ScInZnSe3 (No. 63), +2% (010) biaxial strain | GGA-PBEsol (remark: doubtful) | average electronic part of the relative permittivity 10.86 | directionally averaged long-wavelength refractive index 3.295
CdI2-type VTe2, [1-100], [11-20] shear strain component = +6.75% | r2SCAN+D3(BJ) | mean nearest-neighbour distance 2.675 Å | min. V–1NN distance 2.675 Å | maximum first-shell V–neighbour separation r_max 2.741 Å
MoRu5Si4 (No. 123) | GGA-PBEsol | VRH shear modulus G 122.1 GPa | Young's modulus (Voigt–Reuss–Hill average) 320.4 GPa | single-crystal elastic constant C11 530.9 GPa | single-crystal elastic constant C12 148.0 GPa | single-crystal elastic constant C13 178.5 GPa | single-crystal elastic constant C33 486.2 GPa
AlN (No. 225), biaxially strained by -1.5% in the (111) plane, cell otherwise fixed | r2SCANh | computed minimum direct energy gap 7.769 eV; vs experiment: AlN (F-43m): smallest direct gap 5.93 eV (film, spectroscopic ellipsometry)
Cs3TaO2S2 (No. 44), 1.5 GPa | DSH | computed minimum direct energy gap 5.784 eV
CsLi2AsBr6 (No. 148) | GGA-PBEsol | directionally averaged hole effective mass (harmonic mean) 2.120 m₀ | VRH shear modulus G 6.93 GPa | Young's modulus (Voigt–Reuss–Hill average) 17.74 GPa | single-crystal elastic constant C11 29.80 GPa | single-crystal elastic constant C12 8.88 GPa
SnPtS2Se2 (No. 164), +2% (0001) biaxial strain | HSE06+D3(BJ) | computed minimum direct energy gap 1.288 eV | E(ε) − E(0) 8.536 meV atom⁻¹ | average in-plane normal stress (+ tensile, − compressive) 3.252 GPa
CdHg3S3Te (No. 31) | PET-OMat-S+D3(BJ) (machine-learned potential) | lowest ω_opt(Γ) (< 0 if imaginary) 10.93 cm⁻¹
MoAs (No. 194) | HSE06 (remark: without LO-TO splitting) | highest Γ-point phonon frequency 328 cm⁻¹
Cr3N (No. 182) | HSEsol | lowest ω_opt(Γ) (< 0 if imaginary) -25.74 cm⁻¹
ZrCo2Sn (No. 139) | PET-OMat-S (machine-learned potential) | atomic volume 15.6 Å³ per atom; vs experiment: ZrCo2Sn (Fm-3m): volume 15.13 Å³/atom (diffraction)
TaNb3Au (Cm) | r²SCAN | atomic volume 17.9 Å³ per atom
RhInBr6 (No. 5) | rVV10 | bulk modulus K 20 GPa
BaNi2As2 (I4/mmm), on the lattice of BaRu2As2 | rSCAN | computed E_g 0.00 eV; vs experiment: unstrained BaNi2As2 (I4/mmm): band gap 0 eV (metallic, no gap)
InGa7Se6S2 (No. 156), 1 GPa | r2SCAN+D3(BJ) | atomic volume 23.6 Å³ per atom
CoPSe (P213) | vdW-DF2 (remark: without LO-TO splitting) | highest Γ-point phonon frequency 352 cm⁻¹
Ca2BiSb2 (Immm) | optB88-vdW | ΔE_f -0.72 eV/atom
Eu2O2Se (P-3m1) | GGA-PBEsol | electronic DOS in a window of about ±0.2 eV centered on the Fermi energy 1.934 states/eV per atom | spin polarisation of the electronic states near the Fermi level 98.61 % | maximum spin magnetic moment on a single atom 6.136 Bohr magnetons
SrHfN2 (No. 129) | GGA-PBEsol | atomic volume 16.3 Å³ per atom
Fe5SiAs (P4/mmm), -2% biaxial strain in the (001) plane | PBEsol+SOC | net spin moment 1.28 μ_B/atom
Ti4CN2 (No. 139) | GGA-PBEsol | atomic volume 10.8 Å³ per atom
Ba3MgZn2Cu6 (No. 12) | r²SCAN | average nearest-neighbor distance around Mg (CN = 6) 2.606 Å | average nearest-neighbor distance around Zn (CN = 6) 2.526 Å
Cs2ZnSiTe4 (No. 121) | HLE17 | computed E_g 1.86 eV
Al4CO4 (No. 36), uniaxially strained by +1.5% along [001] | CHGNet 0.3.0 (machine-learned potential) | E(ε) − E(0) 0.767 meV atom⁻¹ | uniaxial stress σ (positive in tension) 1.304 GPa